crystal & space group & system & functional & remark & top zone-centre optical mode [cm-1] & observed \\
\hline
HfP2Sn3Zr4 & No. 69 & - & HISS & without LO-TO splitting & 517 & - \\
K2GeH6 & Fm-3m & on the lattice of K2SiH6 & PBEsol & without LO-TO splitting & 1658 & - \\
AgGaHg2Te4 & No. 121 & (001) in-plane biaxial strain of +2.4% & PET-OMAD-S+D3(BJ) (machine-learned potential) & without LO-TO splitting & 204 & - \\
tetragonal hafnium oxide & - & at 2.5 GPa & r²SCAN & without LO-TO splitting & 695 & HfO2 (monoclinic, P21/c) at ambient pressure: highest zone-centre phonon = 774 cm⁻¹ (highest Raman-active mode, Raman spectroscopy) \\
Br5ILi2Te & No. 8 & +2% axial strain in the [100] direction & HSE06+D3 & without LO-TO splitting & 261 & - \\
Br4Cl2CsLiSn & No. 5 & (001) in-plane biaxial strain of -1% & r²SCAN & without LO-TO splitting & 297 & - \\
zinc metavanadate & No. 5 & sheared by +5.4% between the [010] and [001] axes & PBEsol & without LO-TO splitting & 986 & unstrained ZnV2O6 (C2/m): highest zone-centre phonon = 914 cm⁻¹ (powder, Raman) \\
delafossite copper aluminum oxide & No. 166 & -0.8% axial strain in the [11-20] direction & r²SCAN & without LO-TO splitting & 775 & unstrained CuAlO2 (delafossite, R-3m): highest zone-centre phonon = 767 cm⁻¹ (powder, Raman spectroscopy) \\